First-principles data

Task: estimate the LDA result for ordered In0.25Ga0.75As0.75Sb0.25 in P3m1 (remark: without LO-TO splitting).
Answer: highest zone-center phonon frequency 263 cm⁻¹

Task: estimate the GGA-PBEsol result for Y4Au3Cd in P4/mmm.
Answer: lowest optical phonon at the zone centre (negative if imaginary) 40.25 cm⁻¹

Task: estimate the GGA-PBEsol result for Hf2Zr2CN3 in Pmmm.
Answer: density of states within about 0.2 eV of the Fermi level 0.298 states/eV per atom, shear modulus (Hill average) 176.9 GPa, Young's modulus (Hill average) 436.0 GPa, Poisson's ratio (Hill average) 0.232, longitudinal speed of sound in a polycrystal 6.969 km/s and transverse speed of sound in a polycrystal 4.117 km/s

Q: What does HISS give for Hf2ZrGa3Al6 in Fmmm?
A: The volume is 17.1 Å³ per atom.

Task: estimate the GGA-PBEsol result for SrGa4 in I4/mmm (remark: without LO-TO splitting).
Answer: highest zone-center phonon frequency 226 cm⁻¹

Q: What does GGA-PBEsol give for TaAlB in Cmcm (on the lattice of MoAlB)?
A: The electron-phonon coupling constant λ is 0.350 and the electrons' mean free path at 300 K is 10.15 nm.

Task: estimate the rVV10 result for ZrVSe2Te2 in P3m1.
Answer: bulk modulus 32 GPa

Task: estimate the HSE result for BeCuAgSnTe4 in I-4.
Answer: volume 28.6 Å³ per atom

Task: estimate the r2SCANh result for ZnN2F2 in C2/m (at 1 GPa).
Answer: calculated smallest direct gap 6.726 eV

Measurements on Ga2S3 (γ, F-43m) find an electronic permittivity of 5.8 (298 K, infrared reflectivity).
Q: What does GGA-PBEsol give for Ga2S3 in R-3 (remark: doubtful)?
A: The mean electronic relative permittivity is 10.52 and the long-wavelength refractive index (mean over directions) is 3.244.

Experimentally, MgTe (P63mc) has a volume of 32.42 Å³/atom (diffraction).
Task: estimate the TM result for rock-salt magnesium telluride.
Answer: volume 25.6 Å³ per atom

Q: What does PET-OMat-S+D3(BJ) (machine-learned potential) give for ordered BeS0.5Se0.5 in P-4m2 (at 1.5 GPa)?
A: The lowest optical phonon at the zone centre (negative if imaginary) is 181.4 cm⁻¹.

Task: estimate the HISS result for Ba4MgAl in P4/mmm.
Answer: density of states within about 0.2 eV of the Fermi level 0.677 states/eV per atom, shear modulus (Hill average) 10.57 GPa, Young's modulus (Hill average) 25.11 GPa, elastic constant C11 30.09 GPa, elastic constant C12 6.55 GPa and elastic constant C13 7.59 GPa

Task: estimate the r2SCAN+SOC result for LaScTa2O8 in C2 (-3% biaxial strain in the (100) plane, other dimensions held).
Answer: energy relative to the unstrained cell 28.89 meV/atom and mean in-plane stress, positive in tension -13.31 GPa

In experiments on unstrained TaS2 (Fmm2), the volume is 35.06 Å³/atom (diffraction).
Q: What does rVV10 give for 3R-tantalum disulphide (-1% uniaxial strain along [0001])?
A: The volume is 19.8 Å³ per atom.

Q: What does GGA-PBEsol give for PbBiO2F in P2_1/m (+1.5% uniaxial strain along [001], other dimensions held)?
A: The static dielectric constant is 25.9.